First-principles data

Crystal, Symmetry, experiment, Theory, Shear modulus [GPa], Young's modulus [GPa], Poisson ratio, Density [g/cm³], Hydrostatic bulk modulus [GPa], Universal anisotropy index
Gd2Sn2O7, Fd-3m, "bulk modulus = 192.8 GPa (powder, ultrasonic resonance)", r²SCAN, 98.6, 251, 0.27, 7.67, 184, 0.00
Au2Fe3, I4/mmm, -, r²SCAN, 42.9, 118, 0.38, 13.1, 160, 1.5